Calculated properties

* inverse spinel CoFe2O4 (No. 74): r2SCAN0 bulk modulus B0 209 GPa; vs experiment: CoFe2O4 (Fd-3m): bulk modulus 185.7 GPa (single crystal, from measured single-crystal elastic constants)
* rutile CrO2: r2SCANh net magnetization 0.67 μ_B/atom; vs experiment: saturation moment per atom 0.6667 μB (rutile, powder, 10 K, magnetometry)
* full-Heusler Rh2MnGe: BEEF-vdW formation energy per atom -0.47 eV per atom
* rhombohedral B4C: RPBE volume 7.5 A^3/atom